Simulation summary

- Ce1 O4 P1 [No. 14]: BLYP volume 13.4 Å³ per atom [expt.: volume 12.50 Å³/atom (diffraction)]